DFT results

| formula | space group | system | functional | remark | result | experiment |
|---|---|---|---|---|---|---|
| TiMoNiAl5 | Pmm2, no. 25 | - | DFT (LDA) | - | density of states within about 0.2 eV of the Fermi energy 0.571 states/eV per atom | - |
| Ta4VW | C2/m, no. 12 | - | DFT-r2SCAN | - | density of states within about 0.2 eV of the Fermi energy 1.185 states/eV per atom | - |
| In2Sb2S3Te3 | P2/m | +1.2% shear strain between [100] and [010] | r²SCAN+D3(BJ) | - | density of states within about 0.2 eV of the Fermi energy 0.217 states/eV per atom; strain energy 0.342 meV atom⁻¹; shearing stress (τ) 0.336 GPa | - |
| Y3CuAg2Mg3 | P-62m, no. 189 | - | DFT (LDA) | - | density of states within about 0.2 eV of the Fermi energy 0.874 states/eV per atom | - |
| ordered YGa0.5Al0.5 | P4/mmm, no. 123 | - | DFT-PBEsol | - | density of states within about 0.2 eV of the Fermi energy 0.377 states/eV per atom; mean Fermi speed 4.891 10⁵ m/s; Voigt–Reuss–Hill shear modulus 35.40 GPa; Hill Young's modulus E_H 90.95 GPa; elastic constant C11 90.49 GPa; elastic constant C12 60.27 GPa | - |
| Ti2CoNiSi2 | R3m, no. 160 | +1% biaxial strain in the (0001) plane | DFT-HSE06 | doubtful: the average over energy may be far from the value at the Fermi level itself, and can even change the other way | density of states within about 0.2 eV of the Fermi energy 0.519 states/eV per atom | - |
| Hf4ZrC4 | I4/m, no. 87 | - | DFT-PBEsol | - | density of states within about 0.2 eV of the Fermi energy 0.253 states/eV per atom | - |
| XeF2 | Fm-3m | - | DFT (LDA) | doubtful: a missing or small moment may come from starting with too little spin, or none | density of states within about 0.2 eV of the Fermi energy 2.160 states/eV per atom; mean Fermi speed 1.615 10⁵ m/s | - |
| Pd6SbTe2 | I4mm | at 2.5 GPa | DFT-HSE06 | - | density of states within about 0.2 eV of the Fermi energy 0.334 states/eV per atom | - |
| Fe2AlB2 | Cmmm, no. 65 | +1.2% uniaxial strain along [100] | DFT-r2SCAN | - | density of states within about 0.2 eV of the Fermi energy 0.146 states/eV per atom; spin polarisation near the Fermi level 60.10 %; maximum atom-resolved spin moment 1.605 Bohr magnetons; strain energy 1.609 meV atom⁻¹; longitudinal stress in uniaxial tension (+) or compression (−) 4.781 GPa | unstrained Fe2AlB2 (Cmmm): ordered moment = 1.3 μB (for Fe, 8 K, neutron powder diffraction) |
| La2Fe2O3S2 | I4/mmm, no. 139 | - | DFT-PBEsol | - | density of states within about 0.2 eV of the Fermi energy 0.509 states/eV per atom; maximum atom-resolved spin moment 3.033 Bohr magnetons | ordered moment = 3.3 μB (anti-Sr2MnO2Mn2Sb2 type, tetragonal, for Fe, 1.8 K, neutron powder diffraction) |
| MnCo2Sn | Fm-3m, no. 225 | +1% uniaxial strain along [110] | PBEsol+SOC | - | density of states within about 0.2 eV of the Fermi energy 0.319 states/eV per atom; maximum atom-resolved spin moment 3.136 Bohr magnetons; magnitude of the largest atomic orbital magnetic moment 0.034 Bohr magnetons | unstrained MnCo2Sn (L2_1, Fm-3m): ordered moment = 4 μB (for Mn) |